First-principles data

MnPt7 in I4/mmm, uniaxial [001] strain of +1.5%; GGA-PBEsol; volume 15 Å³/atom
Mo3CrAl2C2 in P3m1, +4.5% [1-100]/[11-20] shear strain; GGA-PBEsol; reflectance R at λ = 589 nm 41.82 %; real part of the complex refractive index at 589 nm 3.225; k at 589 nm 2.079; real part of the complex refractive index at 193 nm 2.003; k at 193 nm 2.839
NbCu in P4/nmm; MS-B86bl; formation energy per atom 0.1 eV/atom
ordered Rb2Al2.5In0.5 in Imm2, +2% biaxial strain in (001), no Poisson relaxation; MACE-MPA-0 (machine-learned potential); total energy per atom referenced to zero strain 3.280 meV per atom; mean in-plane stress (negative in compression) 0.752 GPa
Zn8SSe2Te5 in Pmm2; Stillinger-Weber (force field); min. optical phonon freq. at Γ (imag. as negative) 37.89 cm⁻¹
C6H8O2 in C2/c, P = 2 GPa; r2SCAN+D3(BJ); lattice parameter along the a axis 19.15 Å; length of lattice vector b 3.591 Å; lattice parameter c 14.72 Å; crystallographic density D_x 1.496 g/cm³; average nearest-neighbour interatomic distance 1.097 Å; distance from hydrogen to the closest atom in its first coordination shell 1.018 Å; vs experiment: C6H8O2 (C2/c): a = 20.01, b = 4.02, c = 15.82 Å (X-ray rotation and precession photographs, on the paper's own axes)
Ta6ON5 in I4/mmm; GGA-PBEsol; formation energy per atom -1.1 eV/atom
CClN in I4mm, P = 3 GPa; LDA; electron effective mass 1.16 m0
beta-Sn in I41/amd, +6.75% [110]/[001] shear strain; GFN1-xTB (tight binding); total energy per atom referenced to zero strain -3.469 meV per atom; shear stress -0.851 GPa
FeCo3 in P-6m2; r²SCAN; formation energy per atom 0.0 eV/atom
Sc2Ge2Se7 in C2/m; MACE-MPA-0 (machine-learned potential) (remark: without LO-TO splitting); highest Γ-point phonon frequency 207 cm⁻¹
Cd4S2SeTe in P3m1, -1% uniaxial strain along [0001]; Stillinger-Weber (force field); volume 27 Å³/atom
ZrICl in C2/m; SOGGA11-X; calculated band-gap energy 2.6 eV
6R-TaSe2, -1% (0001) biaxial strain; rVV10; volume 22 Å³/atom; vs experiment: unstrained TaSe2 (P63/mmc): volume = 21.58 Å³/atom (diffraction)
AgZnTe2 in Fdd2; LDA; electronic DOS in a window of about ±0.4 eV centered on the Fermi energy 0.574 states/eV per atom
Rb2Pb3Te5 in C2/m; HSE (remark: doubtful: the gap is so narrow that the bands may be inverted); electron effective mass 0.21 m0
NbMo3Se7Te in P3m1, -2% (0001) biaxial strain; HSE06+D3(BJ); calculated band-gap energy 0.0 eV
K2PdSe2 in Cmc21; GGA-PBEsol; formation energy per atom -0.9 eV/atom
Sr2SiCN4 in C2/m, -0.8% (001) biaxial strain; GGA-PBEsol; volume 18 Å³/atom
Pt5AgSi in P4/mmm; r2SCAN+SOC; electronic DOS in a window of about ±0.2 eV centered on the Fermi energy 0.678 states/eV per atom
MgHg2S3 in Cc; r²SCAN; m_h* (harmonic average over directions) 0.390 m0; energy relative to the Imm2 ordering 0.053 meV per atom
TiPt2Se3Te3 in P31m, +2.4% biaxial strain in the (0001) plane; PBEsol+DMFT; largest screened d-shell local moment in the paramagnetic phase 0.040 μ_B; largest instantaneous d-shell magnetic moment 1.494 μ_B; quasiparticle mass renormalization 1.047
CdGeTeO6 in P-31m, -1.5% biaxial strain in (0001), no Poisson relaxation; rev-vdW-DF2; electronic DOS in a window of about ±0.4 eV centered on the Fermi energy 0.579 states/eV per atom; total energy per atom referenced to zero strain 6.638 meV per atom; mean in-plane stress (negative in compression) -5.279 GPa
MgY in Pm-3m, using the MgLa cell parameters; LDA; bulk modulus B_0 30 GPa; vs experiment: unstrained MgY (Pm-3m): bulk modulus = 42 GPa (Voigt average from measured stiffnesses)